Calculated properties

Q: What does HSE06 give for N2Na2O5 (space group #5)?
A: The calculated bandgap is 4.7 eV.

Q: What does r²SCAN give for Ca5Sn2S8 (space group Immm)?
A: The calculated bandgap is 0.3 eV.

Task: estimate the G0W0 with spin-orbit coupling result for CaCd4Cl10 (space group R-3m).
Answer: calculated bandgap 5.9 eV

Task: estimate the r²SCAN result for BaNiO5Y2 (space group #127).
Answer: calculated bandgap 2.1 eV
In the lab, BaNiO5Y2 (Immm) shows a band gap of 2.3 eV (photoemission and inverse photoemission).